First-principles data

Task: estimate the OFR2 result for YScCu (space group I4mm).
Answer: mean atomic volume 22 Å^3/atom

Q: What does r2SCAN+SOC give for L12 Pt3In (+3.6% strain applied along the [001] axis)?
A: The mean atomic volume is 16 Å^3/atom.
In experiments on unstrained Pt3In (Pm-3m), the volume is 15.86 Å³/atom (diffraction).

Task: estimate the r2SCAN+SOC result for Rh2CuAl3 (space group P4/mmm).
Answer: mean atomic volume 13 Å^3/atom

Q: What does LDA give for MoCu4 (space group I4/m)?
A: The mean atomic volume is 12 Å^3/atom.

Task: estimate the LDA result for MgCu2SiSe4 (space group Pmn21).
Answer: mean atomic volume 21 Å^3/atom
When it is measured, the volume is 21.98 Å³/atom (293 K, diffraction).

Q: What does r2SCAN+D4 give for Zn2GaPN4 (space group I-4)?
A: The mean atomic volume is 10 Å^3/atom.

Task: estimate the SevenNet-0 (machine-learned potential) result for 3R-ScCuO2.
Answer: mean atomic volume 13 Å^3/atom
Experiment gives it a volume of 12.75 Å³/atom (diffraction).

Q: What does HISS give for MgAg2TiSe4 (space group I-4)?
A: The mean atomic volume is 26 Å^3/atom.

Q: What does HSEsol give for Na2WOCl5 (space group I4mm)?
A: The mean atomic volume is 25 Å^3/atom.

Q: What does SevenNet-l3i5 (machine-learned potential) give for ceria (CeO2) (space group Fm-3m)?
A: The mean atomic volume is 14 Å^3/atom.
Experimentally, CeO2 (Fm-3m) has a volume of 13.18 Å³/atom (298 K, diffraction).

Q: What does r2SCAN+D3(BJ)-ATM give for Sc3VO4Cl4 (space group Fmm2)?
A: The mean atomic volume is 18 Å^3/atom.

Task: estimate the r2SCAN+D3(BJ)-ATM result for Hg5Se4Te (space group R3m) (+1.2% uniaxial strain along [0001]).
Answer: mean atomic volume 30 Å^3/atom